DFT results

arsenic trioxide (Pccn)
functional: PET-OMAD-S+D3(BJ) (machine-learned potential)
mean atomic volume: 14 Å³/atom
experiment: As2O3 (P21/c): volume 16.25 Å³/atom (100 K, diffraction)

α-Cs3Sb2Cl9 (P321)
functional: PBEsol
mean atomic volume: 33 Å³/atom
experiment: volume 33.68 Å³/atom (diffraction)

Li₂TaNbS₆ (R3)
functional: MACE-MPA-0 (machine-learned potential)
mean atomic volume: 20 Å³/atom

PtInSn (F-43m)
functional: PET-MAD-S 1.6 (machine-learned potential)
mean atomic volume: 22 Å³/atom

Y₂FeAlO₆ (P4/mmm), at 12 GPa
functional: revTPSS
mean atomic volume: 10 Å³/atom

Fe₂Co₂PdPtMnNi (R3m), at 3 GPa
functional: PBE
mean atomic volume: 13 Å³/atom

Na2H2BiI (Pm)
functional: PBE
mean atomic volume: 25 Å³/atom

Zr₂TiN₃ (Immm)
functional: PBEsol
mean atomic volume: 11 Å³/atom

Ga₂SeS (P6̄m2)
functional: LDA
mean atomic volume: 22 Å³/atom

Ag₂CoSn (P4/nmm)
functional: LDA
mean atomic volume: 16 Å³/atom

ZrGeSiN₄ (Cm)
functional: optB88-vdW
mean atomic volume: 11 Å³/atom

BiSbSeTe2 (Cm), +3% biaxial strain in the (001) plane
functional: PET-OMat-S+D3(BJ) (machine-learned potential)
mean atomic volume: 32 Å³/atom

Fe₂CoNi₉ (Cmmm)
functional: MACE-MPA-0 (machine-learned potential)
mean atomic volume: 11 Å³/atom

Ga₅AlN₆ (R3), -2.4% biaxial strain in the (0001) plane
functional: PET-OMat-S (machine-learned potential)
mean atomic volume: 11 Å³/atom

Cu₄CoO₃ (Ima2)
functional: PBE+U
mean atomic volume: 14 Å³/atom

In4AlSb5 (Imm2), at 2 GPa
functional: PET-OMAD-S (machine-learned potential)
mean atomic volume: 32 Å³/atom